Simulation summary

At the PBE+D3 level, Mg$_{2}$ZnCl$_{6}$ [C2/m] (remark: doubtful: the cell isn't fully relaxed) shows an atomic volume of 22.2 Å³/atom.

According to r²SCAN, ordered Ba$_{0.5}$Ca$_{0.5}$H$_{2}$GeO$_{4}$ [I-4] has an atomic volume of 11.5 Å³/atom.

According to PET-OMAD-S (machine-learned potential), PbSnSSe [R3m] has an atomic volume of 26.0 Å³/atom.

At the PET-OMAD-S (machine-learned potential) level, emplectite CuBiS$_{2}$ shows an atomic volume of 21.2 Å³/atom. In the lab, it shows a volume of 21.85 Å³/atom (diffraction).